{"compound": "HfNbN2", "space_group": "P-6m2", "method": "PET-OMat-S (machine-learned potential)", "isotropic shear modulus μ (Hill approximation) [GPa]": 149.6, "E_VRH [GPa]": 382.5, "elastic constant C11 [GPa]": 516.7, "elastic constant C12 [GPa]": 182.8, "elastic constant C13 [GPa]": 166.1, "elastic constant C33 [GPa]": 529.6}
{"compound": "Al2LaSbO6", "space_group": "P4/mmm", "system": "1 + 1 superlattice", "method": "DFT-PBEsol", "isotropic shear modulus μ (Hill approximation) [GPa]": 127.4, "E_VRH [GPa]": 316.6, "Hill-averaged Poisson ratio": 0.243, "aggregate compressional wave velocity V_P [km s⁻¹]": 7.606, "transverse acoustic velocity v_T in polycrystalline form [km s⁻¹]": 4.434, "θ_D^el [K]": 668.2}
{"compound": "MoTe2", "system": "sheet, two layers, turned 180°, Te over Mo", "method": "MS2", "ionization potential (IP) [eV]": 4.97}
{"compound": "Ir", "method": "DFT (LDA)", "density of states within about 0.4 eV of the Fermi energy [states/eV per atom]": 0.904, "direction-averaged ω_p [eV]": 10.97, "bulk resistivity × MFP, directional mean [10⁻¹⁶ Ω m²]": 3.610, "lab value": "Ir (Fm-3m): product of resistivity and mean free path 3.8 10⁻¹⁶ Ω m² (film, 295 K, by Fuchs' model, Fuchs-Sondheimer fit of resistivity against thickness)"}